Simulation summary

With DFT (LDA), we obtain for IrPtSi2 (Pmn21) a density of states within about 0.2 eV of the Fermi level of 0.131 states/eV per atom. With DFT-PBE, we obtain for Fe3Co4Ni2Si3 (P-3m1) (+1% (0001) biaxial strain) a net magnetic moment of 1.16 μB per atom. With rigid-ion Morse (force field), we obtain for BaSrZr2O6 (Amm2) (remark: doubtful) an energy relative to the Fm-3m structure of -1.76 meV/atom. Calculations on KNbF6 (P42/mcm) with DFT-PBEsol yield a formation energy of -3.18 eV per atom. With rev-vdW-DF2, we obtain for ordered Sn0.5Si0.5Se2 (P-3m1) (remark: doubtful: the gap is so narrow that the bands may be crossed or inverted) a theoretical band gap of 0.14 eV. With DFT-PBE, we obtain for Ru4GePb (P-6) a formation energy of 0.45 eV per atom. Calculations on LaTiTaO6 (Pna21) (-2.25% biaxial strain parallel to (001), zero out-of-plane strain) with DFT-PBE yield a mean distance to the nearest neighbour of 1.971 Å, a shortest distance from O to its first shell of neighbours of 1.853 Å and a longest distance from O to its first shell of neighbours of 2.134 Å. With rev-vdW-DF2, we obtain for Y2AlBN4 (Cm) a hole mass (harmonic mean over directions) of 1.888 m_e. Calculations on Ru7Ir3 (P3m1) (+1.12% [11-20]/[1-100] shear strain) with MACE-MPA-0 (machine-learned potential) yield an energy relative to the unstrained cell of 1.308 meV/atom and a shear stress of 2.670 GPa. Calculations on YScO3 (P63/mmc) (+1.6% uniaxial strain along [1-100]) with hybrid DFT (HSE06) yield a theoretical smallest direct gap of 4.891 eV. With DFT-PBE, we obtain for Co2NiPt (I4/mmm) a density of states within about 0.2 eV of the Fermi level of 1.122 states/eV per atom, a mean Fermi velocity of 3.057 10⁵ m/s, a spin polarisation near the Fermi level of -72.34 % and a largest spin moment on one atom of 1.896 μB. With DFT-PBEsol, we obtain for Ta2WRu (P4/mmm) (uniaxial strain ∥ [110]: -1.5%) a lattice constant a of 3.161 Å, a lattice constant c of 6.377 Å, a density of 16.86 g/cm³, a mean distance to the nearest neighbour of 2.724 Å, a shortest distance from Ta to its first shell of neighbours of 2.723 Å and a longest distance from Ta to its first shell of neighbours of 2.768 Å. With DFT (LDA), we obtain for BaSrSi4 (P2/m) (+0.75% biaxial strain in the (010) plane) a density of states within about 0.2 eV of the Fermi level of 0.262 states/eV per atom, an energy relative to the unstrained cell of 0.928 meV/atom and a mean in-plane stress, positive in tension of 0.874 GPa. With PET-MAD-S 1.6 (machine-learned potential), we obtain for Au3InPd4 (P-3m1) an elastic constant C11 of 96.44 GPa, an elastic constant C12 of 138.6 GPa, an elastic constant C13 of 101.3 GPa, an elastic constant C33 of 174.2 GPa and an elastic constant C44 of 53.31 GPa. Calculations on W2NbCN2 (Pm) with MACE-MPA-0 (machine-learned potential) yield a lowest optical phonon at the zone centre (negative if imaginary) of 68.93 cm⁻¹. With DFT (LDA), we obtain for a 2D sheet of VSn2S6 a net magnetic moment of 0.09 μB per atom. With DFT-PBE, we obtain for ZrWO5 (Pmm2) a formation energy of -2.53 eV per atom. Calculations on Ba2CeCrS6 (P4/mmm) with PET-OMat-S (machine-learned potential) yield a bulk modulus of 52 GPa. With DFT-PBEsol, we obtain for ordered Cd0.5Zn0.5Se (R3m) a bulk modulus of 57 GPa. With rVV10, we obtain for SnGeSb4Te8 (R-3m) a bulk modulus of 36 GPa. Calculations on Pb2HfTiO6 (P4/mmm) with SevenNet-l3i5 (machine-learned potential) yield a formation energy of -2.41 eV per atom. Experimentally, Cr3Si (Pm-3n) has a formation enthalpy of -138 kJ/mol (298 K). Calculations on trichromium silicide (Fm-3m) with DFT-PBEsol yield a formation energy of -0.20 eV per atom. Calculations on MgCdZn2O4 (P4mm) with DFT (LDA) yield a volume of 10.9 Å³ per atom. Calculations on CdSn2ZnO4 (Pmm2) with r²SCAN+D3(BJ) yield a theoretical band gap of 0.00 eV. With DFT-PBEsol, we obtain for ordered Si0.125Ge0.875 (P-43m) (-0.8% (111) biaxial strain) a lattice constant a of 5.628 Å, a density of 4.998 g/cm³, a mean distance to the nearest neighbour of 2.422 Å, a shortest distance from Ge to its first shell of neighbours of 2.406 Å, a longest distance from Ge to its first shell of neighbours of 2.455 Å and a strain normal to the (111) plane of 0.326 %. With HSE03, we obtain for a sheet of WSnSe4 a theoretical band gap of 0.00 eV. Calculations on alpha-titanium nitride bromide with r²SCAN+rVV10 (remark: without LO-TO splitting) yield a highest zone-center phonon frequency of 664 cm⁻¹. Calculations on YAl2N3 (P3m1) with PBEsol0 yield a theoretical smallest direct gap of 4.504 eV. Calculations on W2NiAl5 (P4/mmm) with DFT-PBEsol yield a lattice constant a of 3.742 Å, a lattice constant c of 8.158 Å, a density of 8.161 g/cm³ and a mean distance to the nearest neighbour of 2.646 Å. With MACE-MPA-0+D3(BJ) (machine-learned potential), we obtain for aluminum oxychloride (Pmmn) (under uniaxial strain of +2% in the [100] direction, other dimensions fixed) (remark: without LO-TO splitting) a highest zone-center phonon frequency of 762 cm⁻¹. With DFT-PBE, we obtain for scandium tantalate (I-4m2) a theoretical smallest direct gap of 3.094 eV. As measured, Sr2Fe2O5 (Ima2) has a volume of 13.57 Å³/atom (diffraction). Calculations on Sr2Fe2O5 (Ima2) (no spin) with DFT-PBEsol yield a volume of 12.2 Å³ per atom.